Simulation summary

CsCl-type MnRh by revPBE → density of electronic states g(E) within roughly 0.2 eV on either side of the Fermi level 0.828 states/eV per atom, degree of spin polarisation around E$_{F}$ 79.62 %, largest atomic spin magnetic moment 3.461 μB; vs lab value: MnRh (tetragonal CuAu (L1_0) type, P4/mmm): ordered moment = 2.3 μB (for Mn, 77 K, neutron diffraction)
1T-NbS2 (space group P-3m1) by DFT (LDA) → density of electronic states g(E) within roughly 0.2 eV on either side of the Fermi level 0.629 states/eV per atom, average band velocity magnitude at E$_{F}$ 4.262 10⁵ m/s
CoPdNi$_{2}$Si$_{2}$Ge$_{2}$ (space group Pm) by DFT (PBEsol) → density of electronic states g(E) within roughly 0.2 eV on either side of the Fermi level 0.289 states/eV per atom
B2 ScAl (space group Pm-3m), +2.4% biaxial strain in the (001) plane by DFT (PBE) → density of electronic states g(E) within roughly 0.2 eV on either side of the Fermi level 0.445 states/eV per atom, average band velocity magnitude at E$_{F}$ 4.537 10⁵ m/s, strain-induced change in total energy 4.243 meV per atom, ⟨σ$_{∥}$⟩ (tension positive) 1.543 GPa
Ge$_{2}$Al$_{2}$Te$_{5}$ (space group P$\bar{3}$m1) by rev-vdW-DF2 (remark: doubtful) → density of electronic states g(E) within roughly 0.2 eV on either side of the Fermi level 0.130 states/eV per atom
BaPd$_{2}$Sb$_{2}$ (space group P4/mmm), +2% biaxial strain in the (001) plane by DFT (PBEsol) → density of electronic states g(E) within roughly 0.2 eV on either side of the Fermi level 0.353 states/eV per atom, strain-induced change in total energy 7.288 meV per atom, ⟨σ$_{∥}$⟩ (tension positive) 2.432 GPa
CdSnSe$_{2}$ (space group P4mm) by r²SCAN+rVV10 → density of electronic states g(E) within roughly 0.2 eV on either side of the Fermi level 0.149 states/eV per atom
Ni$_{2}$Cu$_{3}$Al$_{3}$ (space group C2/m), +1.5% biaxial strain in the (010) plane by DFT (r2SCAN) → density of electronic states g(E) within roughly 0.2 eV on either side of the Fermi level 0.323 states/eV per atom
EuGe2-type barium disilicide, at 2 GPa by DFT (r2SCAN) → density of electronic states g(E) within roughly 0.2 eV on either side of the Fermi level 0.350 states/eV per atom
SnCdSeTe, sheet, on the lattice of SnGeSeTe by rev-vdW-DF2 → density of electronic states g(E) within roughly 0.2 eV on either side of the Fermi level 0.176 states/eV per atom
MnFe$_{2}$CoB$_{2}$ (space group Cm), -1.6% biaxial strain in the (001) plane by DFT (r2SCAN) → density of electronic states g(E) within roughly 0.2 eV on either side of the Fermi level 0.544 states/eV per atom, degree of spin polarisation around E$_{F}$ -49.67 %, largest atomic spin magnetic moment 2.792 μB
TaNbP$_{2}$ (space group P$\bar{6}$m2), +2.25% biaxial strain in the (0001) plane by revPBE (remark: doubtful) → density of electronic states g(E) within roughly 0.2 eV on either side of the Fermi level 0.215 states/eV per atom
TiGePTe$_{2}$, atomically thin sheet, -2% biaxial strain in its plane by DFT (PBE) → density of electronic states g(E) within roughly 0.2 eV on either side of the Fermi level 0.493 states/eV per atom
Li$_{2}$TiTa (space group Pmm2) by DFT (PBE) → density of electronic states g(E) within roughly 0.2 eV on either side of the Fermi level 0.717 states/eV per atom, average band velocity magnitude at E$_{F}$ 3.936 10⁵ m/s
V2O5 (space group I4/mmm) by RPBE → density of electronic states g(E) within roughly 0.2 eV on either side of the Fermi level 0.312 states/eV per atom
WC-type molybdenum phosphide by DFT (LDA) → density of electronic states g(E) within roughly 0.2 eV on either side of the Fermi level 0.376 states/eV per atom, average band velocity magnitude at E$_{F}$ 6.420 10⁵ m/s
CoPtAl$_{2}$ (space group P4/mmm), on the lattice of CoNiAl2 by DFT (PBE) → density of electronic states g(E) within roughly 0.2 eV on either side of the Fermi level 0.372 states/eV per atom, average band velocity magnitude at E$_{F}$ 5.765 10⁵ m/s, degree of spin polarisation around E$_{F}$ 11.84 %, largest atomic spin magnetic moment 0.702 μB
LiHg (space group R$\bar{3}$m) by DFT (PBEsol) → density of electronic states g(E) within roughly 0.2 eV on either side of the Fermi level 0.320 states/eV per atom
zirconium disilicide (space group Cmcm) by vdW-DF2 → density of electronic states g(E) within roughly 0.2 eV on either side of the Fermi level 0.281 states/eV per atom
Mo$_{6}$PtAl (space group Pm$\bar{3}$) by DFT (PBEsol) → density of electronic states g(E) within roughly 0.2 eV on either side of the Fermi level 0.517 states/eV per atom, G$_{Hill}$ 129.9 GPa, Young's modulus E in the Hill approximation 335.6 GPa, C11 515.1 GPa, C12 144.6 GPa, C44 102.1 GPa
cobalt (space group Fm$\bar{3}$m) by WC+SOC → density of electronic states g(E) within roughly 0.2 eV on either side of the Fermi level 1.198 states/eV per atom, average band velocity magnitude at E$_{F}$ 3.545 10⁵ m/s, largest atomic spin magnetic moment 1.660 μB; vs lab value: Co (cubic close-packed (fcc), nanocrystalline, Fm-3m): ordered moment = 1.8 μB (film, 21.6 nm, for Co, 300 K, SQUID magnetometry)
GePb$_{3}$C$_{3}$Sn (space group P3m1), at 6 GPa by DFT (PBE) → density of electronic states g(E) within roughly 0.2 eV on either side of the Fermi level 0.185 states/eV per atom
MnFeCo$_{3}$Ni$_{3}$ (space group R$\bar{3}$m), +1.6% biaxial strain in the (0001) plane by DFT (r2SCAN) → density of electronic states g(E) within roughly 0.2 eV on either side of the Fermi level 0.678 states/eV per atom, degree of spin polarisation around E$_{F}$ -60.16 %, largest atomic spin magnetic moment 3.412 μB
AgCu$_{2}$Sn (space group Amm2) by DFT (r2SCAN) → density of electronic states g(E) within roughly 0.2 eV on either side of the Fermi level 0.246 states/eV per atom
Co3Ge2 (space group P-6m2) by DFT (r2SCAN) → density of electronic states g(E) within roughly 0.2 eV on either side of the Fermi level 0.968 states/eV per atom, degree of spin polarisation around E$_{F}$ -58.21 %, largest atomic spin magnetic moment 1.372 μB
L10 PdZn (space group P4/mmm), -1.6% uniaxial strain along [001] by rVV10 → density of electronic states g(E) within roughly 0.2 eV on either side of the Fermi level 0.235 states/eV per atom, average band velocity magnitude at E$_{F}$ 10.57 10⁵ m/s, strain-induced change in total energy 0.708 meV per atom, axial stress under uniaxial loading (tensile positive) -0.995 GPa
NbMoS$_{2}$Se$_{2}$ (space group Cm) by GFN1-xTB (tight binding) → density of electronic states g(E) within roughly 0.2 eV on either side of the Fermi level 0.733 states/eV per atom
Mg$_{3}$Bi (space group Pm$\bar{3}$m) by DFT (PBE) → density of electronic states g(E) within roughly 0.2 eV on either side of the Fermi level 0.388 states/eV per atom, average band velocity magnitude at E$_{F}$ 10.17 10⁵ m/s, G$_{Hill}$ 13.36 GPa, Young's modulus E in the Hill approximation 36.07 GPa, C11 52.42 GPa, C12 33.92 GPa
Mg2GeHgO4 (space group R3m) by DFT (PBE) → density of electronic states g(E) within roughly 0.2 eV on either side of the Fermi level 0.184 states/eV per atom
YNi$_{2}$Ge$_{2}$ (space group I4/mmm) by DFT (PBE) → density of electronic states g(E) within roughly 0.2 eV on either side of the Fermi level 0.677 states/eV per atom
PdCo2Ni (space group P21/m), +2% biaxial strain in the (100) plane by rSCAN → density of electronic states g(E) within roughly 0.2 eV on either side of the Fermi level 0.822 states/eV per atom, degree of spin polarisation around E$_{F}$ -67.20 %, largest atomic spin magnetic moment 1.956 μB
ScNbGe$_{4}$ (space group F222), on the lattice of ScNbSi4 by DFT (PBEsol) → density of electronic states g(E) within roughly 0.2 eV on either side of the Fermi level 0.319 states/eV per atom